Crystal	Space group	Functional	a-axis lattice constant [Å]	Cell parameter along the b axis [Å]	c [Å]	β [degrees]	experiment
cryolite-type K3YF6	P2_1/c, #14	r²SCAN+rVV10	6.244	6.542	10.684	124.03	a = 6.338, b = 6.543 Å (single crystal, single-crystal X-ray diffraction, on the paper's own axes)